When rhombohedral GeO₂ (space group R32, No. 155) is calculated with HSE06@PBE, the calculated band gap is 5.0 eV. In the lab, GeO2 (rutile, P42/mnm) shows an optical gap of 5.35 eV (direct-allowed transition). We ran r2SCAN meta-GGA on bilayer iridate Sr₃Ir₂O₇ (space group Ccce, No. 68) and found that its lattice constant a is 5.504 Å, its lattice constant b is 20.95 Å, its lattice constant c is 5.504 Å, its density is 7.947 g/cm³, its mean distance to the nearest neighbour is 2.118 Å and its shortest distance from O to its first shell of neighbours is 1.998 Å. Measurements on it find a = 5.522 Å (diffraction, on the paper's own axes). We ran DFT (PBEsol) on trigonal Mn-Co compound MnCo₂ (space group P3̄m1, No. 164) and found that its volume is 10 Å³ per atom. We ran PBE0@PBE on trigonal GaAl₃N₄ (gallium aluminum nitride) (space group P3m1, No. 156) (+3% biaxial (0001) strain at constant perpendicular cell length) and found that its calculated band gap is 4.8 eV. Experimentally, GaAl3N4 (alloy, P63mc) has a band gap of 5.2 eV (film, doped, 295 K, photoluminescence). When orthorhombic SrPbTi₂O₆ (strontium lead titanium oxide) (space group Pmm2, No. 25) ((100) biaxial strain, ε = +2.4%) is calculated with HSE06 hybrid DFT, the calculated band gap is 3.3 eV. In experiments on Pb0.5Sr0.5TiO3 (alloy), the optical gap is 3.55 eV (film). We ran MACE-MPA-0 (machine-learned potential) on Ni3ISn2N (space group R3m) (-1% uniaxial strain along [1-100]) and found that its volume is 17 Å³ per atom. When 1T-PtSe2 (space group P-3m1) is calculated with rev-vdW-DF2, the volume is 21 Å³ per atom. When it is measured, the volume is 20.18 Å³/atom (diffraction). We ran DFT (PBEsol) on rhombohedral LaYSc₂O₆ (lanthanum yttrium scandium oxide) (space group R32, No. 155) and found that its hole mass (harmonic mean over directions) is 0.794 m_e.